Computed values

Calculations on Sn₂Co₃ (R3̄m) ((0001) in-plane biaxial strain of +4.5%, no out-of-plane cell relaxation) with SevenNet-0 (machine-learned potential) yield an energy relative to the unstrained structure of 44.96 meV per atom and a mean in-plane stress (negative in compression) of 9.228 GPa.

With SevenNet-l3i5 (machine-learned potential), we obtain for PtCu4 (R-3m) a mean atomic volume of 13.0 A^3/atom.

With PW91, we obtain for zincblende silicon carbide (at p = 5 GPa) (remark: without LO-TO splitting) a highest optical phonon frequency at Γ of 794 cm-1. In the lab, SiC (3C (zinc blende), F-43m) at ambient pressure shows a highest zone-centre phonon of 797.5 cm⁻¹ (292 K, FTIR reflectance).

Calculations on Zn₄Te₂SSe (Amm2) (at p = 4 GPa) with PBEsol yield an a of 4.021 angstrom, a b-axis length of 8.046 angstrom, a unit cell dimension c of 11.29 angstrom, a density of 5.708 g cm⁻³, a nearest-neighbor distance averaged over all atoms of 2.396 angstrom and a shortest Te–neighbor distance in the first coordination shell of 2.534 angstrom.

With PBEsol, we obtain for PtSi₂C₂Sn (P3m1) an a of 3.094 angstrom, a unit cell dimension c of 9.780 angstrom, a density of 8.070 g cm⁻³ and a nearest-neighbor distance averaged over all atoms of 2.022 angstrom.

With LDA+U, we obtain for Ti₂CO₂ (I4̄m2) a mean atomic volume of 12.0 A^3/atom.

With PBEsol, we obtain for cesium nickel chloride (P6₃/mmc) a mean atomic volume of 25.4 A^3/atom. In experiments on it, the volume is 25.93 Å³/atom (100 K, diffraction).

Calculations on SnZrS3 (R3m) with SevenNet-l3i5 (machine-learned potential) yield a mean atomic volume of 26.7 A^3/atom. In the lab, SnZrS3 (Pnma) shows a volume of 23.63 Å³/atom (295 K, diffraction).

Calculations on SnWO₄ (P4/mmm) with PBE yield a density of electronic states g(E) within roughly 0.2 eV on either side of the Fermi level of 0.651 states/eV per atom.

Calculations on Ga₂Cr₂Sr (F222) with PBE yield a largest single-site spin moment (m_max) of 3.200 μ_B.

With PBE, we obtain for hexagonal nickel(II) telluride (remark: doubtful) a density of electronic states g(E) within roughly 0.2 eV on either side of the Fermi level of 0.653 states/eV per atom and an average band velocity magnitude at E_F of 4.383 10⁵ m/s.

With HSE06@PBE, we obtain for ZnMgO₂ (Cm) (uniaxial strain ∥ [010]: +1.2%) a calculated smallest direct gap of 3.649 eV. In the lab, ZnMgO2 (alloy, P63mc) shows a band gap of 4.5 eV (film).

With rev-vdW-DF2, we obtain for Ni₁₁Ge₂Se₄ (P4mm) a density of electronic states g(E) within roughly 0.4 eV on either side of the Fermi level of 0.691 states/eV per atom.

Calculations on MgNaSb (P4/nmm) with PBE yield a bulk modulus B_0 of 27 GPa.

Calculations on ScAl6C2Te2 (Pm) (on the lattice of ScRh6C2Te2) with r²SCAN yield a density of electronic states g(E) within roughly 0.4 eV on either side of the Fermi level of 0.250 states/eV per atom.

With PBE, we obtain for Nb₂LiNaO₆ (R3) (+3% [0001] uniaxial strain, lateral dimensions fixed) a harmonic mean of the directional hole effective masses of 2.781 m_e, an energy relative to the unstrained structure of 5.141 meV per atom and a uniaxial stress σ (positive in tension) of 4.988 GPa.